Simulation summary

crystal & space group & theory & remark & result & measured \\
\hline
Cs2PbCd2Se4 & C2/m & HSE06 & - & calculated direct gap E$_{g}$^dir 2.71 eV; calculated band gap including spin-orbit coupling 2.09 eV; calculated minimum direct band gap with spin-orbit coupling 2.47 eV & - \\
BaGeS$_{3}$ & P2$_{1}$/c, no. 14 & HSE06 & - & calculated direct gap E$_{g}$^dir 3.04 eV; calculated band gap including spin-orbit coupling 2.92 eV & - \\
NdBi2O4I & P4/mmm & HSE06 & 4f levels left out & calculated direct gap E$_{g}$^dir 2.50 eV & - \\
Sr$_{2}$MnPdO$_{6}$ & R$\bar{3}$, no. 148 & HSE06 & - & calculated direct gap E$_{g}$^dir 1.08 eV & - \\
Tl$_{2}$CdPuSe$_{4}$ & P2/m, no. 10 & HSE06 & - & calculated direct gap E$_{g}$^dir 0.38 eV & - \\
o-Zr$_{3}$N$_{4}$ & - & HSE06 & - & calculated direct gap E$_{g}$^dir 1.98 eV; calculated band gap including spin-orbit coupling 1.97 eV & band gap 1.8 eV (optical absorption); Zr3N4 (cubic (c-Zr3N4), I-43d): band gap 1.6 eV \\
Cs2Y2US6 & C2/m & r²SCAN+rVV10 & - & calculated direct gap E$_{g}$^dir 0.96 eV; calculated band gap including spin-orbit coupling 0.84 eV & - \\
CsYCr$_{2}$O$_{8}$ & P$\bar{3}$m1, no. 164 & HSE06 & - & calculated direct gap E$_{g}$^dir 4.00 eV; calculated band gap including spin-orbit coupling 3.99 eV & - \\
Be$_{2}$(BO$_{3}$)F & R$\bar{3}$c, no. 167 & HSE06 & - & calculated direct gap E$_{g}$^dir 8.16 eV; calculated band gap including spin-orbit coupling 8.16 eV & - \\
K$_{2}$AlP$_{2}$S$_{7}$ & C2/m, no. 12 & HSE06 & - & calculated direct gap E$_{g}$^dir 3.28 eV; calculated band gap including spin-orbit coupling 3.20 eV & - \\
Sr2Pb7O16 & R-3 & HSE06 & - & calculated direct gap E$_{g}$^dir 0.95 eV; calculated band gap including spin-orbit coupling 0.77 eV; calculated minimum direct band gap with spin-orbit coupling 0.96 eV & - \\
RbAgSe & P6$_{3}$/mmc, no. 194 & HSE06 & - & calculated direct gap E$_{g}$^dir 1.13 eV; calculated band gap including spin-orbit coupling 1.10 eV & - \\
C$_{12}$H$_{15}$ClO$_{3}$ & P2$_{1}$, no. 4 & HSE06 & - & calculated direct gap E$_{g}$^dir 5.37 eV; calculated band gap including spin-orbit coupling 5.37 eV & - \\
C$_{14}$H$_{13}$AgBF$_{4}$N$_{5}$ & P$\bar{1}$, no. 2 & HSE06 & - & calculated direct gap E$_{g}$^dir 3.21 eV; calculated band gap including spin-orbit coupling 3.17 eV & - \\
MnV$_{2}$S$_{4}$ & C2/m, no. 12 & HSE06 & - & calculated direct gap E$_{g}$^dir 1.57 eV & - \\
K$_{6}$WAs$_{4}$ & P6$_{3}$mc, no. 186 & r²SCAN+rVV10 & - & calculated direct gap E$_{g}$^dir 1.16 eV; calculated band gap including spin-orbit coupling 1.06 eV & - \\